CuGaO2 (Pna2_1) by HSE06 → theoretical smallest valence-to-conduction band separation at the same k-point 1.74 eV, theoretical band gap including spin-orbit coupling 1.53 eV; vs observed: band gap 1.47 eV (powder, diffuse reflectance absorption edge), optical gap 1.47 eV (at an unstated temperature, by diffuse reflectance, on a powder)
SiTe2 (P2_1/c), nonmagnetic calculation by r2SCAN+rVV10 → crystallographic density D_x 4.66 g/cm³, cohesive energy 3.35 eV per atom; vs observed: SiTe2 (CdI2 type, P-3m1): density 4.39 g/cm³ (pycnometry)
NiIn3O6 (P-31m) by r2SCAN+U → maximum local magnetic moment 0.92 Bohr magnetons, saturation magnetic polarisation J_s 0.00 T, E(lowest non-FM order) − E(FM) -1 meV per magnetic atom
Hg3BeS4 (P31) by r2SCAN+rVV10 → total magnetic moment per atom 0.0 μB per atom
AlOsO4 (I4_1md) by HSE06 → theoretical smallest valence-to-conduction band separation at the same k-point 1.37 eV
Li2NiO2 (Cmc21) by r2SCAN+U → shear modulus of elasticity 67 GPa, Young's modulus (Y) 167 GPa
Pt2ZrSe4 (P2/m) by a learned potential, on a structure that the potential relaxed and DFT didn't → volume of the MLFF-optimized structure without DFT optimization 21.13 Å³ per atom, MLIP formation energy (MLIP-relaxed structure, no DFT relaxation) -0.808 eV per atom, ΔE_MLIP vs. competing phases (MLIP-relaxed, not DFT-relaxed) 58 meV per atom
NaSbF6 (211) (Ia-3) by r2SCAN → surface energy γ 0.2 J/m²
AgGaS2 (111) (Fd-3m) by r2SCAN → surface energy γ 0.2 J/m²
Cr4Te5 (I4/m) by r2SCAN → volume per atom 25 Å³ per atom
Ti5Ge (P2_1/m) by r2SCAN → formation energy per atom -0.3 eV per atom
MnCu2 (Pbcm) by r2SCAN → bulk modulus B 126 GPa
Ga2Ge3Bi5 (P21/m) by r2SCAN+rVV10 → crystallographic density D_x 7.85 g/cm³, energy relative to competing phases 66 meV per atom, cohesive energy 3.03 eV per atom, D(E_F) 0.20 per eV per atom
Sr3NiPd8 (R3m), double counting: fixed, bands: r2scan, kelvin: 600 by r2SCAN+DMFT at 600 K with a fixed double counting → smaller of the magnetic-ion shares of the valence and conduction band edge states in DMFT, taken as 0 when no gap exists or a wide band sets it 0.00 %
LiFe2Pt9 (P4/mmm) by r2SCAN → total magnetic moment per atom 0.8 μB per atom
Cu3AlO6 (R-3m) by r2SCAN → formation energy per atom -1.1 eV per atom